Simulation summary

Within GGA-PBEsol, Ca2SnPbAsP (P4mm) (+2% biaxial strain in the (001) plane) is found to have a theoretical band gap of 0.00 eV.
Within PBEsol+D3(BJ), triclinic C$_{10}$H$_{10}$Au$_2$Cl$_2$N$_2$O$_2$ (P$\bar{1}$) (remark: doubtful: it includes the strain energy of another functional's geometry) is found to have a formation energy from the elements of -0.15 eV atom⁻¹.
Within r²SCAN, hexagonal Pb$_2$Cr (P6$_2$22) is found to have a DOS near E$_F$ (about ±0.2 eV) of 0.532 states/eV per atom, a degree of spin polarisation around E$_F$ of 11.86 % and a maximum local spin moment of 4.185 μB.
Within GGA-PBEsol, MnFePt3Ni3 (C2/m) is found to have a magnetization M of 1.19 Bohr magnetons per atom.
Within r2SCANh, trigonal Zn$_2$PbSSe$_2$ (P3m1) is found to have a theoretical direct gap E$_g$,dir of 1.462 eV.
orthorhombic Ta$_4$Ti (Fmmm) was studied in r²SCAN, where its atomic volume equals 17.9 Å^3/atom.
MgMn2HgSTe3 (Pm) was studied in r²SCAN (remark: not the ground state), where its magnetization M equals 1.25 Bohr magnetons per atom.
Pt2FeSi (Fmmm) was studied in PET-OMat-S (machine-learned potential), where its bulk modulus K equals 174 GPa.
tetragonal Ir$_4$Mn$_5$ (I4/mmm) (at 6 GPa) was studied in v2-sregTM (remark: not the ground state; doubtful: the run may have ended in a false, metastable or unconverged electronic or spin state), where its magnetization M equals 0.54 Bohr magnetons per atom.
Within r²SCAN, monoclinic ordered Sn$_{0.25}$Ge$_{0.75}$O$_2$ (C2/m) is found to have a hole effective mass m$_h$* harmonically averaged over directions of 1.354 m_0.
trigonal Sn$_2$ZrHf$_2$Se$_{10}$ (P$\bar{3}$m1) ((0001) in-plane biaxial strain of -2%) was studied in r2SCAN+D3(BJ), where its theoretical direct gap E$_g$,dir equals 1.185 eV.
triclinic K$_2$H$_4$SnS$_2$O$_{10}$ (P$\bar{1}$) was studied in GGA-PBEsol, where its atomic volume equals 13.0 Å^3/atom.
monoclinic CdClI (P2$_1$/m) (+3.6% strain applied along the [001] axis) was studied in HSE12, where its theoretical band gap equals 3.59 eV.
orthorhombic AlAgS$_2$ (Pna2$_1$) (+1.5% strain applied along the [001] axis) was studied in HSE, where its theoretical direct gap E$_g$,dir equals 3.247 eV, its strain-induced change in total energy equals 1.308 meV per atom and its σ$_{uniaxial}$ (tensile > 0) equals 1.319 GPa. Measurements on unstrained AlAgS2 (I-42d) find a band gap of 3.13 eV (single crystal, room-temperature gap).
trigonal WMoAs2Br2 (No. 156) (-2% isotropic strain within the (0001) plane) was studied in PBEsol+DMFT, where its maximum dynamically screened moment of a d shell in the paramagnetic state equals 0.000 μB and its largest unscreened (instantaneous) d-shell local moment equals 1.711 μB.
Within r2SCAN+rVV10, Pt2Zr2MoWS12 (C2) is found to have a magnetization M of 0.10 Bohr magnetons per atom.